Task: estimate the DFT-r2SCAN result for HfTa2C3 in Immm (-1% biaxial strain in the (001) plane).
Answer: volume 11 Å³/atom

Experimentally, WC (P-6m2) has a volume of 10.32 Å³/atom (diffraction).
Q: What does DFT-PBE give for hexagonal WC in P-6m2?
A: The volume is 11 Å³/atom.

Q: What does rev-vdW-DF2 give for orthorhombic CdMg₂O₄Sn in Pmm2?
A: The volume is 17 Å³/atom.

Task: estimate the r2SCAN+rVV10 result for trigonal AlInN₂ in P3m1 (-1.5% biaxial strain parallel to (0001)).
Answer: volume 13 Å³/atom

When Ni (Fm-3m) is measured, the volume is 10.94 Å³/atom (293 K, diffraction).
Q: What does DFT (LDA) give for fcc Ni?
A: The volume is 10 Å³/atom.

Task: estimate the DFT-PBE result for trigonal N₂SnZn in P3m1.
Answer: volume 14 Å³/atom

In the lab, unstrained GeN2Zn (Pna21) shows a volume of 11.40 Å³/atom (diffraction).
Q: What does DFT-PBE give for β-NaFeO2-type GeN₂Zn (+1.5% [010] uniaxial strain)?
A: The volume is 12 Å³/atom.

Task: estimate the PBE+D3(BJ) result for tetragonal CdO₄Sn₃ in P4mm.
Answer: volume 18 Å³/atom

In the lab, unstrained V (Im-3m) shows a volume of 13.72 Å³/atom (diffraction).
Q: What does DFT-PBEsol give for cubic V in Im3̄m (+1.5% biaxial strain parallel to (110))?
A: The volume is 13 Å³/atom.

Experiment gives AuGeLu (P63mc) a volume of 19.68 Å³/atom (diffraction).
Q: What does DFT-PBE give for hexagonal AuGeLu in P6₃mc?
A: The volume is 20 Å³/atom.

As measured, AgKO (I-4m2) has a volume of 22.34 Å³/atom (diffraction).
Task: estimate the DFT-PBEsol result for hexagonal AgKO in P6₃/mmc.
Answer: volume 18 Å³/atom

Task: estimate the PET-MAD-S 1.6 (machine-learned potential) result for tetragonal BrPSc₂ in P4/mmm (under 12 GPa).
Answer: volume 17 Å³/atom

Task: estimate the SevenNet-l3i5 (machine-learned potential) result for cubic CdGa₄O₈Zn in F4̄3m.
Answer: volume 11 Å³/atom

Task: estimate the PBE+D3(BJ) result for trigonal S₃SeW₂ in P3m1.
Answer: volume 18 Å³/atom

Task: estimate the EAM (force field) result for rhombohedral Al₅Cu in R3̄c.
Answer: volume 16 Å³/atom

Task: estimate the PET-OMat-S (machine-learned potential) result for orthorhombic Hg₃Pb₃Se₈Zn₂ in Cmm2.
Answer: volume 32 Å³/atom